Computed values

formula & space group & case & functional & remark & mean atomic volume [A^3/atom] & measured \\
\hline
GeSnC & P2/c & - & PBEsol & - & 19.3 & - \\
tetragonal HfFePd$_6$ & P4/mmm, No. 123 & - & PET-OMat-S (machine-learned potential) & - & 15.4 & - \\
tetragonal Na$_2$AlH$_5$ & P4/mmm, No. 123 & +3.6% isotropic strain within the (110) plane & HSE06 & - & 12.6 & - \\
rocksalt CdO & - & +1% isotropic strain within the (001) plane & r²SCAN & - & 13.2 & unstrained CdO (Fm-3m): volume 12.95 Å³/atom (diffraction) \\
trigonal TiCuB & P$\bar{3}$m1, No. 164 & -1.5% isotropic strain within the (0001) plane & PET-MAD-S 1.6 (machine-learned potential) & - & 11.3 & - \\
hexagonal ordered ZrTe$_{0.5}$Se$_{0.5}$ & P$\bar{6}$m2, No. 187 & - & SevenNet-l3i5 (machine-learned potential) & - & 22.2 & - \\
Au7Pt2 & P-31m & - & PBEsol & - & 16.5 & - \\
Ca3NiO4 & R-3c & - & r²SCAN & - & 13.1 & - \\
orthorhombic Y$_3$Fe$_3$Sn & Cmcm, No. 63 & - & r²SCAN & doubtful & 21.7 & - \\
cubic La$_3$Cu$_4$Si$_4$ & I$\bar{4}$3m, No. 217 & - & PBEsol & - & 18.8 & - \\
orthorhombic BeCu$_2$SiSe$_4$ & Fmm2, No. 42 & - & PBEsol & doubtful: it relaxed to a cell whose proportions differ from the given one's by over 8% & 19.5 & - \\
trigonal Co$_3$SiGe$_2$ & P$\bar{3}$m1, No. 164 & - & PBEsol & - & 11.5 & - \\
infinite-layer YNiO2 & P4/mmm & - & PBEsol & - & 11.2 & - \\
orthorhombic Ba$_2$ZnBi$_2$ & Ibam, No. 72 & uniaxial [010] strain of +2.4% & PBEsol & - & 36.9 & unstrained Ba2ZnBi2 (Ibam): volume 36.96 Å³/atom (200 K, diffraction) \\
V3CrC4 & P4/mmm & - & mBEEF & - & 8.7 & - \\
orthorhombic Sr$_3$PtAl$_2$InGe$_2$ & Amm2, No. 38 & - & PBEsol & - & 23.0 & - \\
tetragonal RbAuF$_4$ & P4/mmm, No. 123 & - & MACE-MPA-0 (machine-learned potential) & - & 19.9 & RbAuF4 (I4/mcm): volume 18.86 Å³/atom (diffraction) \\
α-NiS & - & - & PET-OMAD-S (machine-learned potential) & - & 12.7 & volume 13.60 Å³/atom (diffraction) \\
SrClI & C2/m & - & PBEsol+D3(BJ) & - & 33.6 & - \\
orthorhombic PbMgSe$_2$ & Pmc2$_1$, No. 26 & - & HSE06 & - & 31.7 & - \\
tetragonal KSrP & P4/nmm, No. 129 & - & LAK & - & 35.8 & - \\
tetragonal CrAl$_3$ & I4/mmm, No. 139 & uniaxial [001] strain of +2% & PBEsol & not the ground state & 14.5 & - \\
cubic ZnAg & Fd$\bar{3}$m, No. 227 & - & HSE06 & - & 16.3 & ZnAg (Pm-3m): volume 15.72 Å³/atom (diffraction) \\
rhombohedral Pt$_2$Pb$_3$Se$_3$Te$_2$ & R$\bar{3}$m, No. 166 & - & PBEsol & - & 24.9 & - \\
monoclinic Au$_2$AgCu$_2$Ga$_2$ & C2/m, No. 12 & - & LDA & - & 14.4 & - \\
monoclinic K$_3$NaAu$_2$As$_2$ & Pm, No. 6 & pressurized to 4 GPa & PET-OMAD-S (machine-learned potential) & - & 23.9 & - \\
orthorhombic Al$_3$N$_2$As & Cmc2$_1$, No. 36 & - & TM & - & 13.3 & - \\
rhombohedral LaNiO$_3$ & - & - & HSE06 & - & 11.0 & volume 11.25 Å³/atom (diffraction) \\
V3WCN2 & Imm2 & +2.4% biaxial strain in the (010) plane & PET-OMAD-S (machine-learned potential) & - & 10.2 & - \\
WPd6Ga & P4/mmm & - & MACE-MPA-0 (machine-learned potential) & - & 15.2 & - \\
orthorhombic B$_4$PAsSb$_2$ & Amm2, No. 38 & - & MACE-MPA-0 (machine-learned potential) & - & 15.5 & - \\
tetragonal Hf$_2$FeCd & P4/mmm, No. 123 & - & PET-OMat-S (machine-learned potential) & - & 18.5 & - \\